Computed values

columbite-type zinc metavanadate was studied in GW (G0W0@r²SCAN), where its calculated lowest direct bandgap equals 3.45 eV, its QP weight at the VBM equals 0.71, its quasiparticle weight at the conduction band minimum equals 0.71, its calculated band gap with SOC equals 3.43 eV and its calculated spin-orbit-corrected direct band-gap energy equals 3.45 eV. Experimentally, ZnV2O6 (C2/m) has a smallest direct gap of 2.6 eV (powder, diffuse reflectance) and a band gap of 2.09 eV (powder, diffuse reflectance).
The Mössbauer signal from 99Ru nuclei in tetragonal RuMoHf$_2$ (P4/mmm) was studied in r²SCAN, where its Ru Mössbauer shift δ (w.r.t. Ru metal) equals -0.09 mm/s, its Ru quadrupole coupling constant equals -0.27 mm/s, its principal EFG component V$_{zz}$ at the Ru site equals -3.52 ×10²¹ V/m² and its asymmetry parameter of the electric field gradient at Ru equals 0.00.
Within HSE06, monoclinic HgCsF$_4$ (C2/c) is found to have a max abs(m) in Hg atomic spheres of 0.35 μB and a max abs(m) in F atomic spheres of 0.17 μB.
tetragonal Cu$_3$NiCa$_2$Sb$_4$ (P$\bar{4}$m2) was studied in r²SCAN, where its V/N equals 21.1 A^3/atom.
Within r²SCAN, tetragonal Pt$_6$PdRu (P4/mmm) is found to have a total magnetic moment per atom of 0.00 μ_B/atom.
monoclinic Y$_8$P$_3$S$_4$ (C2/m) was studied in r²SCAN, where its unscreened free-electron (Drude) plasma energy equals 2.96 eV, its minimum unscreened ħω_p over polarizations equals 2.82 eV, its lowest volume plasmon energy E$_p$ equals 16.97 eV, its −ε$_1$/ε$_2$ at 633 nm equals 0.47, its total solar absorptance of an opaque surface equals 51 % and its light transmittance τ$_v$ of a 10 nm layer equals 66 %.
hexagonal Pt$_4$CaB (P6/mmm) was studied in r²SCAN, where its occupation n_5d per Pt atom equals 9.0, its occupied Pt 5d band centre relative to E$_F$ equals -3.36 eV, its occupation n_2p per B atom equals 2.6 and its occupied B 2p band centre relative to E$_F$ equals -5.35 eV.
Within r²SCAN, orthorhombic Fe$_2$Mn$_4$P$_3$ (Amm2) is found to have a ħω_p of 2.48 eV, a v$_F$,rms of 2.53 ×10⁵ m/s, a product of electrical resistivity ρ and carrier mean free path λ of 22.0 ×10⁻¹⁶ Ω m², an ω$_p$,min of 2.30 eV, a plasma frequency along the direction where it is highest of 2.69 eV and a resistivity–mean free path product along the best axis of 19.4 ×10⁻¹⁶ Ω m².